First-principles data

fergusonite LaNbO4 [C2/c]; HSE06; calculated least direct gap 5.44 eV; vs expt.: band gap = 4.35 eV (monoclinic fergusonite, powder, UV-vis diffuse reflectance)
Ag8Zn3Sc4ZrF28 [#1]; r²SCAN; magnetic moment 0.00 μB per atom
MgAs2O6 [#162]; r²SCAN+rVV10; density 5.06 g/cm³; energy above competing phases -70 meV/atom; cohesive energy 4.62 eV/atom
Ni2C6P2O9 [#215]; r²SCAN+rVV10; depth of the self-trapped hole's level 1.28 eV; hole self-trapping energy 0.611 eV